Computed values

Calculations on wurtzite ZnSe(10-10) surface (P6_3mc) (10.3 Å thin film) with PBEsol yield a nearest-neighbor distance averaged over all atoms of 2.390 Å, a geometric slab thickness excluding atomic radii of 8.468 Å and a closest atom–atom distance of 2.324 Å.

With PW91, we obtain for a (0001) film of Ru2Ir (about 13 Å thick ({111} on the underlying cubic axes), with Fe for the outermost Ru) a total magnetic moment per atom of 0.91 μB/atom.

Calculations on the (11-20) surface of RhCo (P-6m2) (7.9 Å film) with PET-OMat-S (machine-learned potential) yield a surface energy γ of 2.37 J m-2.

In the lab, InTe (I4/mcm) shows a Debye temperature of 169 K (single crystal, calorimetric, T^3 term of the specific heat). With MACE-MPA-0 (machine-learned potential), we obtain for InTe (Fm-3m) a v_L (polycrystal) of 2.942 km s⁻¹, a transverse acoustic velocity v_T in polycrystalline form of 1.524 km s⁻¹ and a Debye temperature derived from elastic moduli of 161.3 K.

With PBE+D3, we obtain for the (11-20) surface of MgZnO2 (P3m1) (4.9 Å film) a VBM depth below vacuum of 5.60 eV.

With r²SCAN, we obtain for a neutral hafnium antisite on the zirconium site (HfZr) (site 1 of 2) in ordered Hf0.25Zr0.75O2 (Amm2) (supercell size: 24 atoms) an average outward displacement of the defect's nearest neighbors of -0.024 Å and a maximum atomic displacement in the host lattice of 0.025 Å.

Calculations on a neutral vacancy on the cadmium sublattice (VCd) in ordered Cd0.5Zn0.5O (P-4m2) (biaxial ε_∥ = -2.4%, (001) plane in the ordered lattice's basis, cell size 32 atoms, μ_i at pure-element values) with MACE-MPA-0 (machine-learned potential) yield an energy of formation of 3.46 eV.

With PBE, we obtain for the (010) surface of Ba2AlSb (Amm2) (5.2 Å film) a nearest-neighbor distance averaged over all atoms of 3.071 Å, a geometric slab thickness excluding atomic radii of 3.275 Å and a closest atom–atom distance of 2.790 Å.